DFT results

Crystal & System & Theory & Volume per atom [A^3/atom] & lab value \\
\hline
wurtzite-derived MoZn$_{3}$N$_{4}$ & (001) plane strained biaxially by -2% & PET-OMat-S (machine-learned potential) & 12 & unstrained MoZn3N4 (Pmn21): volume = 12.33 Å³/atom (295 K, diffraction) \\
wurtzite CdO & - & PBEsol & 16 & CdO (Fm-3m): volume = 12.95 Å³/atom (diffraction) \\